Computed values

Task: estimate the WC result for Li2BaSrSb2 in P-3m1.
Answer: hole effective mass (harmonic mean over directions) 0.183 m_e

Task: estimate the r2SCAN result for Ru2CuAl in Fm-3m.
Answer: D(E) averaged from about 0.2 eV below to about 0.2 eV above E_F 1.171 states/eV per atom and mean magnitude of the group velocity on the Fermi surface 3.696 10⁵ m/s

Q: What does optB88-vdW give for NbHf2C2 in R-3m?
A: The mean atomic volume is 14.3 Å^3/atom.

Q: What does HSE06 give for AgNa2Cl3 in Immm?
A: The d_max from Cl to its first coordination shell is 2.836 Å.

Q: What does LDA give for Ge4C in C2/m?
A: The D(E) averaged from about 0.2 eV below to about 0.2 eV above E_F is 0.047 states/eV per atom.

Task: estimate the LDA result for ordered Cd0.25Hg0.75Te in I-42m (at 2 GPa) (remark: without LO-TO splitting).
Answer: maximum zone-center phonon frequency (no LO-TO splitting) 171 cm^-1

Task: estimate the PBEsol result for Cd2Rb3Cl7 in I4/mmm (remark: without LO-TO splitting).
Answer: maximum zone-center phonon frequency (no LO-TO splitting) 244 cm^-1

Q: What does r2SCAN give for Ru2SrO6 in P-31m (+1.6% equibiaxial strain in (10-10))?
A: The c lattice constant is 5.189 Å, the density is 5.151 g cm⁻³, the mean nearest-neighbor separation is 1.996 Å, the shortest O nearest-neighbour distance is 1.926 Å, the d_max from O to its first coordination shell is 1.940 Å and the strain component in the direction normal to (10-10) is -1.464 %.
As measured, unstrained Ru2SrO6 (P-31m) has a = 5.207, c = 5.222 Å (7.5 K, neutron powder diffraction).

Task: estimate the PBEsol result for ordered Mg0.4Cd0.6Se0.4Te0.6 in Imm2.
Answer: mean atomic volume 31.2 Å^3/atom

Task: estimate the HSEsol result for SbTe5 in P2/m (+1% equibiaxial strain in (001)).
Answer: calculated band-gap energy 0.00 eV

Q: What does PBEsol give for TaCsOBr2Cl2 in C2 (remark: doubtful)?
A: The hole effective mass (harmonic mean over directions) is 1.335 m_e.

Q: What does PBEsol give for ordered Mg0.5Zn0.5SiAs2 in I-4?
A: The θ_D^el is 338.3 K.

Q: What does vdW-DF give for Sc2S3 in R-3c?
A: The mean atomic volume is 22.0 Å^3/atom.

Q: What does SevenNet-l3i5 (machine-learned potential) give for ScAlGe2O7 in C2?
A: The ΔE_f is -2.37 eV atom⁻¹.

Q: What does HSE06+BSE give for CsAcSe2 in R-3m?
A: The index of refraction n at a wavelength of 589 nm accounting for electron-hole attraction is 2.473.

Task: estimate the PBEsol+D3 result for PbHgSe in P3m1 (keeping the HgSnSe lattice).
Answer: D(E) averaged from about 0.2 eV below to about 0.2 eV above E_F 0.210 states/eV per atom and mean magnitude of the group velocity on the Fermi surface 7.669 10⁵ m/s